We ran PBE on V₂Hf₅O₁₃ [Cm] and found that its largest atomic magnetic moment is 1.46 μ_B, its spontaneous magnetization is 0.01 T, its modulus of the electron spin polarization P(E_F) is 17 % and its ferromagnetic stabilization energy relative to the lowest competing magnetic order is -16 meV per magnetic atom.
When RbKMn2P2 [P4mm] is calculated with r2SCAN, the cell volume per atom is 23.9 Å^3/atom.
When ordered Rb₀.₅Na₀.₅FeO₂ [Pc] is calculated with PBE, the largest atomic magnetic moment is 3.21 μ_B, the spontaneous magnetization is 0.00 T and the ferromagnetic stabilization energy relative to the lowest competing magnetic order is -628.1 meV per magnetic atom.
When Gd2CCl2 (P-3m1) is measured, the volume is 23.20 Å³/atom (diffraction). When Gd₂CCl₂ [P3m1] is calculated with r2SCAN+rVV10, the cell volume per atom is 22.2 Å^3/atom.
When Ta₂Zn₃LuLa₃O₁₄ [P321] is calculated with HSE06, the cell volume per atom is 14.7 Å^3/atom.
We ran PBE on YBO₂Se [Cmc2₁] and found that its cell volume per atom is 19.8 Å^3/atom.
We ran r2SCAN on ordered Hf₀.₅Zr₁.₅Ni [Fmm2] and found that its theoretical energy band gap is 0.00 eV.
Measurements on Ag3F8 (P21/c) find a volume of 13.71 Å³/atom (diffraction). When Ag₃F₈ [P2₁/c] is calculated with r2SCAN, the cell volume per atom is 13.6 Å^3/atom.
Measurements on Y3Co8Sn4 (P63mc) find a saturation moment per atom of 0.1693 μB (polycrystal, 2 K, isothermal magnetisation). We ran r2SCAN on Y3Co8Sn4 [P63mc] (remark: the magnetic order is undecided) and found that its largest atomic magnetic moment is 1.98 μ_B, its spontaneous magnetization is 0.00 T and its modulus of the electron spin polarization P(E_F) is 0.0 %.
We ran PBEsol on ThLa₄P₃S₂ [I4/mmm] and found that its magnetic moment is 0.00 Bohr magnetons per atom.
When NaH₂F₃ [P1̄] is calculated with r2SCAN+rVV10, the theoretical energy band gap is 8.03 eV.
We ran r2SCAN+U on Mo₂WO₆ [P4₂nm] and found that its crystal density is 7.46 g/cm3 and its density of states at the Fermi level is 0.006 per eV per atom.
We ran HSE06 on ordered CoI₀.₇₅Br₂.₂₅ [R32] and found that its theoretical minimum vertical gap between the valence and conduction bands is 2.12 eV and its theoretical band gap including spin-orbit coupling is 1.96 eV.
We ran HSE06 on LiCu3SiS4 [P-43m] and found that its theoretical minimum vertical gap between the valence and conduction bands is 2.52 eV.
When AgPd₂Mg [I4/mmm] is calculated with r2SCAN, the shear modulus is 38 GPa and the Young's modulus (Y) is 104 GPa.
When Cu₇S₈ [R3̄m] (temperature: 800) is calculated with PET-MAD, by classical dynamics at 300 K, the α_L(300 K) from MD with a universal MLIP is 11.7 ×10⁻⁶ K⁻¹.
When Zn₂HgBr₆ [C2/m] is calculated with r2SCAN+rVV10, the cell volume per atom is 32.0 Å^3/atom.
When NaMnBi [P4/nmm] is calculated with r2SCAN+rVV10, the crystal density is 6.18 g/cm3, the energy above the convex hull of competing phases is -79 meV per atom and the cohesion energy is 2.72 eV atom⁻¹.
We ran r2SCAN on HoAu3 [C2/m] and found that its heat of formation is -0.77 eV atom⁻¹.
We ran PBE on ZnAuF3 [Pm-3m] and found that its cell volume per atom is 13.6 Å^3/atom.
As measured, NiCrAs (P-62m) has an ordered moment of 1.25 μB (powder, for Cr, neutron diffraction) and a net moment of 0.37 μB/atom (at 4.2 K, from magnetisation, by an Arrott plot, on a polycrystal). When NiCrAs [P4/nmm] is calculated with PBE, the largest atomic magnetic moment is 2.62 μ_B, the spontaneous magnetization is 0.85 T, the modulus of the electron spin polarization P(E_F) is 24 % and the ferromagnetic stabilization energy relative to the lowest competing magnetic order is 37 meV per magnetic atom.
We ran r2SCAN on Co₄MnSc [P6₃mc] and found that its largest atomic magnetic moment is 3.83 μ_B, its spontaneous magnetization is 1.52 T, its modulus of the electron spin polarization P(E_F) is 67 % and its ferromagnetic stabilization energy relative to the lowest competing magnetic order is 142 meV per magnetic atom.
We ran HSE06, on r2SCAN+rVV10's cells on ScLiS₂ [R3̄m] and found that its HSE06 energy gap variation ΔE_g upon 1% in-plane stretching is 100 meV.
When Ag2HgSnS4 (wurtzite-stannite, Pmn21) is measured, the band gap is 1.32 eV. When Ag2HgSnS4 [I-4] is calculated with HSE06, the theoretical minimum vertical gap between the valence and conduction bands is 1.09 eV.